Calculated properties

## monoclinic MnZnS2 (Cm), (001) in-plane biaxial strain of +0.75%
PET-OMat-S (machine-learned potential) results
atomic volume: 21.4 Å³/atom

## orthorhombic ordered Mg0.5Zn0.5O (Pmn21), (001) in-plane biaxial strain of -0.8%
rigid-ion Morse (force field) results
atomic volume: 11.8 Å³/atom

## SrCaCo2O5 (Pmmm), -1.6% biaxial strain in the (001) plane
DFT-PBEsol results
atomic volume: 11.3 Å³/atom

## K2NiF4-type barium orthostannate, (110) in-plane biaxial strain of +1.5%
MACE-MPA-0 (machine-learned potential) results
atomic volume: 17.4 Å³/atom
experiment: unstrained Ba2SnO4 (I4/mmm): volume = 16.17 Å³/atom (diffraction)

## Ru4GeSn (P-6m2)
DFT-PBEsol results
atomic volume: 14.7 Å³/atom

## ThSi (P63/mmc), -3% uniaxial strain along [0001]
DFT (LDA) results
atomic volume: 31.5 Å³/atom
experiment: unstrained ThSi (Pnma): volume = 24.08 Å³/atom (diffraction)

## rhombohedral ordered InGa0.5Al0.5O3 (R3), under uniaxial strain of -1.5% in the [1-100] direction
DFT-PBEsol results
atomic volume: 10.6 Å³/atom

## cubic Si4GeC3 (P-43m), under uniaxial strain of +2% in the [111] direction
DFT-PBE results
atomic volume: 13.0 Å³/atom

## cubic Ti3Sn (Pm-3m)
PET-OMat-S (machine-learned potential) results
atomic volume: 18.0 Å³/atom

## TaNbN2 (Pmm2), +1% biaxial strain in the (010) plane
PET-OMat-S (machine-learned potential) results
atomic volume: 11.2 Å³/atom

## AlN (F-43m), +0.8% biaxial strain in the (110) plane
PBE+D3 results
atomic volume: 10.6 Å³/atom
experiment: unstrained AlN (P63mc): volume = 10.43 Å³/atom (diffraction)

## trigonal ordered Hg0.5Zn0.5S (P3m1), pressure: 2 GPa
DFT-r2SCAN results
atomic volume: 22.0 Å³/atom